## GeSi5N8 [Pm], biaxial ε_∥ = +0.8%, (010) plane
LDA results
calculated E_gap: 4.0 eV

## Ta2O5 (tantalum pentoxide) [Pbam]
B3LYP results
calculated E_gap: 4.8 eV
observed: Ta2O5 (Amm2): band gap = 4.0 eV (powder, diffuse reflectance)

## CdHgSTe [Pmm2], under biaxial strain of +2% in the (001) plane, other dimensions fixed
GGA-PBE results
calculated E_gap: 0.0 eV

## Cs2RbAsBr6 [Fm-3m], biaxial ε_∥ = +0.5%, (001) plane
GGA-PBE results
calculated E_gap: 2.9 eV

## CuBiSeCl2 [Cmcm]
HSEsol results
calculated E_gap: 1.6 eV
observed: CuBiSeCl2 (Pnma): band gap = 1.33 eV (powder, 300 K, diffuse reflectance)

## chalcopyrite MgSiN2 [I-42d], -1% uniaxial strain along [001]
HSE06@PBE results
calculated E_gap: 4.8 eV
observed: unstrained MgSiN2 (wurtzite-type superstructure, orthorhombic, Pna21): band gap = 5.6 eV (powder, X-ray absorption and emission spectroscopy)

## CdSnF6 [R-3]
GW (G₀W₀@PBE) results
calculated E_gap: 7.1 eV

## tetradymite-type Sb2SeTe2, biaxial ε_∥ = +0.8%, (0001) plane
LAK results
calculated E_gap: 0.0 eV
observed: unstrained Sb2SeTe2 (R-3m): band gap = 0.34 eV (296 K, optical transmission)

## 1T-hafnium disulfide [P-3m1], biaxial ε_∥ = +2.4%, (0001) plane
GW (G₀W₀@LDA) results
calculated E_gap: 2.0 eV
observed: unstrained HfS2 (1T layered, P-3m1): band gap = 2.0 eV

## Ti3VSi4 [Pmmm]
r2SCAN+rVV10 results
calculated E_gap: 0.0 eV

## LiBiGe2O6 [P4/mmm]
GGA-PBE results
calculated E_gap: 0.5 eV

## InGaAs2 [Cm], Cm ordering, 39% unlike pairs
GGA-PBE results
calculated E_gap: 0.0 eV
observed: Ga0.5In0.5As (alloy, F-43m): band gap = 0.81 eV

## HfTiO4 (hafnium titanate) [I4_1md], biaxial ε_∥ = +1.5%, (001) plane
TPSS results
calculated E_gap: 2.4 eV
observed: HfTiO4 (orthorhombic, Pbcn): optical gap = 3.42 eV (nanostructure, nanocrystalline sputtered film, allowed indirect transition, optical transmission)

## ScSbSeTe2, ultrathin sheet
HSE06 results
calculated E_gap: 1.3 eV

## Li2MgSn [P6_3/mmc]
GGA-PBE results
calculated E_gap: 0.0 eV

## LaBi2O4Cl [P4/mmm], under +1.5% shear between [110] and [001]
PBE0@PBE results
calculated E_gap: 2.9 eV
observed: unstrained LaBi2O4Cl (P21/c): band gap = 2.79 eV (powder, optical absorption edge)

## AgHF2 (silver bifluoride) [R-3m]
GW (G₀W₀@PBE) results
calculated E_gap: 4.8 eV

## ZrTiO4 (zirconium titanate) [Cmmm], -1.5% axial strain in the [001] direction
LDA results
calculated E_gap: 2.2 eV
observed: unstrained ZrTiO4 (alloy, Pbcn): band gap = 3.65 eV (diffuse reflectance at room temperature)

## Na2BiSbO4 [C2], C2 order with 100% unlike pairs
LAK results
calculated E_gap: 1.7 eV

## MgAg6Cl8 [Fm-3m], -0.8% biaxial strain in the (110) plane
PBE0@PBE results
calculated E_gap: 3.4 eV

## GeSiO4 [P-6m2]
HSE06@PBE results
calculated E_gap: 6.2 eV

## half-Heusler VRuSb
GW (G₀W₀@PBE) results
calculated E_gap: 0.6 eV

## Al2AsSb [R3m]
HSE06@PBE results
calculated E_gap: 1.1 eV

## TaV3O8 [Amm2]
r²SCAN results
calculated E_gap: 0.0 eV

## MoRe [Pm-3m], under 16 GPa
GGA-PBEsol results
calculated E_gap: 0.0 eV
observed: MoRe (phase not stated) at ambient pressure: band gap = 0 eV (a metal, no gap)

## wurtzite SiGe
r²SCAN results
calculated E_gap: 0.7 eV
observed: Si0.5Ge0.5 (alloy, amorphous): optical gap = 1.45 eV (film, hydrogenated a-Si,Ge:H, about 50 at.% Ge, glow discharge, Tauc plot)

## luzonite Ga3AlAs4, under 4 GPa
r²SCAN results
calculated E_gap: 1.6 eV
observed: Ga0.75Al0.25As (alloy, F-43m): band gap = 1.81 eV (film, 300 K, direct, reflectivity)

## Bi2Te3 (bismuth telluride), ultrathin sheet, biaxial in-plane strain ε = +1%
PBE+D3 results
calculated E_gap: 0.9 eV

## MgZnO2 [P3m1], biaxial ε_∥ = +1%, (11-20) plane
revPBE+D3(BJ) results
calculated E_gap: 1.8 eV
observed: Mg0.5Zn0.5O (alloy): band gap = 4.5 eV (film)

## Sc3Al2N5 [Immm], +1% biaxial strain in the (001) plane
GGA-PBEsol results
calculated E_gap: 0.5 eV

## ScGa2AlN4 [P3m1], biaxial ε_∥ = +3.6%, (0001) plane
GW (G₀W₀@PBE) results
calculated E_gap: 2.9 eV

## CuRuRhNiAl4 [Pmm2], under +2.25% shear between [100] and [010]
GGA-PBEsol results
calculated E_gap: 0.0 eV